First-principles data

Ba3Fe2O5Te [P4/mmm] was studied in PBE, where its D(E) averaged from about 0.4 eV below to about 0.4 eV above EF equals 0.418 states/eV per atom, its spin polarization near the Fermi level equals -36.07 % and its largest single-site spin moment (m_max) equals 3.129 μ_B.
Within PBEsol, CoRhRu2 [Pmm2, no. 25] (+1% biaxial strain in the (001) plane) is found to have a D(E) averaged from about 0.4 eV below to about 0.4 eV above EF of 1.208 states/eV per atom, a largest single-site spin moment (m_max) of 1.176 μ_B, an energy difference ΔE with respect to the unstrained lattice of 4.592 meV/atom and an average in-plane stress (tensile positive) of 5.832 GPa.
W2ZrHfO8 [C222, no. 21] was studied in PBE (remark: doubtful), where its D(E) averaged from about 0.4 eV below to about 0.4 eV above EF equals 0.406 states/eV per atom.
Within PBEsol, orthorhombic Sn2Ni3 (-2% biaxial strain in the (001) plane) is found to have a D(E) averaged from about 0.4 eV below to about 0.4 eV above EF of 0.546 states/eV per atom, an energy difference ΔE with respect to the unstrained lattice of 10.80 meV/atom and an average in-plane stress (tensile positive) of -6.114 GPa.
Li6CdIn5 [P3m1] was studied in rSCAN (remark: doubtful), where its D(E) averaged from about 0.4 eV below to about 0.4 eV above EF equals 0.136 states/eV per atom.
Mo2WNbS8 [Pmm2, no. 25] (-1% uniaxial strain along [010]) was studied in r2SCAN, where its D(E) averaged from about 0.4 eV below to about 0.4 eV above EF equals 0.228 states/eV per atom.
Ag8LuCsSb4 [C2/m, no. 12] was studied in PBEsol, where its D(E) averaged from about 0.4 eV below to about 0.4 eV above EF equals 0.248 states/eV per atom.
NbCr3Ta2C6 [Pmmm, no. 47] (-0.75% uniaxial strain along [010]) was studied in LDA, where its D(E) averaged from about 0.4 eV below to about 0.4 eV above EF equals 0.692 states/eV per atom, its spin polarization near the Fermi level equals 36.15 % and its largest single-site spin moment (m_max) equals 1.598 μ_B.
Within r2SCAN, Al8IrCoRh2Ru4 [Cmmm, no. 65] is found to have a D(E) averaged from about 0.4 eV below to about 0.4 eV above EF of 0.396 states/eV per atom.
Within PBE, ZrMo3Fe3Si6 [Cmm2] (at 20 GPa) (remark: not the ground state) is found to have a D(E) averaged from about 0.4 eV below to about 0.4 eV above EF of 0.674 states/eV per atom, a spin polarization near the Fermi level of -4.90 % and a largest single-site spin moment (m_max) of 1.671 μ_B.
Cd5Pt5Sr2 [P-6m2, no. 187] was studied in PBE, where its D(E) averaged from about 0.4 eV below to about 0.4 eV above EF equals 0.410 states/eV per atom.
Within revPBE, ordered Sn0.5Ge0.25Si0.25 [Pm, no. 6] (+3.6% shear strain between [010] and [100]) is found to have a D(E) averaged from about 0.4 eV below to about 0.4 eV above EF of 0.095 states/eV per atom.
Within PBEsol, Ni2Co3Si10 [Immm, no. 71] (-1% biaxial strain in the (001) plane) is found to have a D(E) averaged from about 0.4 eV below to about 0.4 eV above EF of 0.206 states/eV per atom, an energy difference ΔE with respect to the unstrained lattice of 2.960 meV/atom and an average in-plane stress (tensile positive) of -3.693 GPa.
VNb2ScB4 [Pm, no. 6] was studied in r²SCAN+rVV10, where its D(E) averaged from about 0.4 eV below to about 0.4 eV above EF equals 0.419 states/eV per atom.
Sn3CuAu2 [P63/mmc, no. 194] (-0.75% biaxial strain in the (0001) plane) was studied in PBEsol, where its D(E) averaged from about 0.4 eV below to about 0.4 eV above EF equals 0.337 states/eV per atom, its energy difference ΔE with respect to the unstrained lattice equals 1.409 meV/atom and its average in-plane stress (tensile positive) equals -1.266 GPa.
Within PBEsol, Ti6VSiC4 [P-6m2] (+2% biaxial strain in the (10-10) plane) is found to have a D(E) averaged from about 0.4 eV below to about 0.4 eV above EF of 0.529 states/eV per atom, a spin polarization near the Fermi level of 2.71 %, a largest single-site spin moment (m_max) of 0.664 μ_B, an energy difference ΔE with respect to the unstrained lattice of 10.37 meV/atom and an average in-plane stress (tensile positive) of 6.815 GPa.
Within PBE, Ni2Co5Fe7 [Cmmm, no. 65] (+2.25% shear strain between [100] and [001]) is found to have a D(E) averaged from about 0.4 eV below to about 0.4 eV above EF of 0.942 states/eV per atom, a spin polarization near the Fermi level of -67.31 %, a largest single-site spin moment (m_max) of 2.804 μ_B, an energy difference ΔE with respect to the unstrained lattice of 2.143 meV/atom and a shearing stress (τ) of 2.673 GPa.
ordered Hf0.25Zr0.75Se2 [Cmmm, no. 65] was studied in r2SCAN, where its D(E) averaged from about 0.4 eV below to about 0.4 eV above EF equals 0.463 states/eV per atom.
VHfN2 [P4/mmm, no. 123] (spins ferromagnetic) was studied in PBEsol, where its D(E) averaged from about 0.4 eV below to about 0.4 eV above EF equals 0.694 states/eV per atom, its spin polarization near the Fermi level equals 30.31 % and its largest single-site spin moment (m_max) equals 0.764 μ_B.
Zr5TiN6 [C2/m] (+1.5% uniaxial strain along [001]) was studied in LDA, where its D(E) averaged from about 0.4 eV below to about 0.4 eV above EF equals 0.348 states/eV per atom, its energy difference ΔE with respect to the unstrained lattice equals 2.915 meV/atom and its stress along the uniaxial loading direction (positive for tension) equals 5.584 GPa.
SnFe3 [Fm-3m, no. 225] (spins alternating (110) planes) was studied in PBE, where its D(E) averaged from about 0.4 eV below to about 0.4 eV above EF equals 1.217 states/eV per atom, its largest single-site spin moment (m_max) equals 2.568 μ_B and its ΔE relative to the FM-initialized calculation equals 145.9 meV per Fe atom. Measurements on SnFe3 (P63/mmc) find an ordered moment of 2.2 μB (for Fe, saturation magnetisation).
HfMo3S8 [P-6m2] was studied in PBE+D3(BJ), where its D(E) averaged from about 0.4 eV below to about 0.4 eV above EF equals 0.105 states/eV per atom.
Within PBE, W2Mo5N7 [P-6m2] is found to have a D(E) averaged from about 0.4 eV below to about 0.4 eV above EF of 0.563 states/eV per atom.
Within PBEsol+D3(BJ), CuSn2O3 [Cmm2, no. 35] is found to have a D(E) averaged from about 0.4 eV below to about 0.4 eV above EF of 0.256 states/eV per atom.